Computed values

| Crystal | Symmetry | System | experimental value | Functional | Volume per atom [Å^3/atom] |
|---|---|---|---|---|---|
| CoPt2Ni2 | Imm2 | - | - | EAM (force field) | 12.4 |
| LiNi3Cu3Sn | Amm2 | under biaxial strain of -0.8% in the (100) plane | - | DFT (LDA) | 11.6 |
| sodium chloride (NaCl) | P6_3/mmc | - | NaCl (Fm-3m): volume = 21.99 Å³/atom (293 K, diffraction) | DFT-PBEsol | 27.0 |
| wurtzite indium arsenide | P6_3mc | under biaxial strain of -1.5% in the (0001) plane | unstrained InAs (F-43m): volume = 27.79 Å³/atom (diffraction) | DFT-PBE | 28.8 |
| antiperovskite Cr3GaN | Pm-3m | - | - | DFT-PBE | 11.2 |
| alpha-Sr3P2O8 | R-3m | - | volume = 12.76 Å³/atom (300 K, diffraction) | DFT-r2SCAN | 12.8 |
| Fe2AlO4 spinel | - | - | - | DFT-PBE | 10.4 |
| ordered CoSi0.25Ge0.75 | R3 | under biaxial strain of +3% in the (0001) plane | - | DFT-PBEsol | 12.1 |
| NaLiSO | P3m1 | at 20 GPa | - | DFT-PBE | 12.1 |
| ordered Si0.5Ge0.5 | P-3m1 | - | - | DFT-PBEsol | 21.4 |
| Ni3TeP3Cl3 | R3 | - | - | DFT (LDA) | 19.4 |
| rock-salt tin selenide | Fm-3m | - | volume = 27.27 Å³/atom (diffraction) | PET-OMat-S (machine-learned potential) | 27.8 |
| iron (Fe) | Fm-3m | - | volume = 11.58 Å³/atom (diffraction) | MACE-MPA-0 (machine-learned potential) | 10.3 |
| tantalum (Ta) | Im-3m | - | volume = 18.06 Å³/atom (diffraction) | EAM (force field) | 18.0 |
| LaRh2InPb | I4mm | - | - | DFT-PBEsol | 22.3 |
| rock-salt lead telluride | - | under 1.5 GPa pressure | PbTe (Fm-3m) at ambient pressure: volume = 33.36 Å³/atom (120 K, diffraction) | RPBE | 35.1 |